compound & symmetry & system & method & result & expt. \\
\hline
Mn23C6 & Fm-3m & at 1.5 GPa & SevenNet-l3i5 (machine-learned potential) & cell volume per atom 10 Å³ per atom & Mn23C6 (Fm-3m) at ambient pressure: volume = 10.25 Å³/atom (298 K, diffraction) \\
tetragonal YRu$_{4}$Si$_{6}$ & I$\bar{4}$2m & -4.5% uniaxial strain along [110], other dimensions held & DFT (r2SCAN) & electronic DOS in a window of about ±0.4 eV centered on the Fermi energy 0.319 states/eV per atom; energy relative to the unstrained structure 31.37 meV atom⁻¹; σ (uniaxial, tension positive) -14.52 GPa & - \\
orthorhombic MnCu$_{2}$ & Cmcm & - & mBEEF & electronic DOS in a window of about ±0.4 eV centered on the Fermi energy 0.333 states/eV per atom; near-E$_{F}$ spin polarization -8.26 %; largest atomic spin magnetic moment 3.921 Bohr magnetons & - \\
rhombohedral In$_{3}$AlP$_{4}$ & R$\bar{3}$m & - & DFT (r2SCAN) & length of lattice vector a 3.808 Å; c-axis lattice parameter 37.39 Å; ρ$_{calc}$ 5.256 g/cc; mean nearest-neighbour distance 2.668 Å & - \\